Computed values

TaW2 [I4/mmm] | LDA | volume 15.9 Å³ per atom
lanthanum oxychloride (LaOCl) [P4/nmm] | PET-MAD-S 1.6 (machine-learned potential) | volume 19.5 Å³ per atom [observed: volume 19.46 Å³/atom (diffraction)]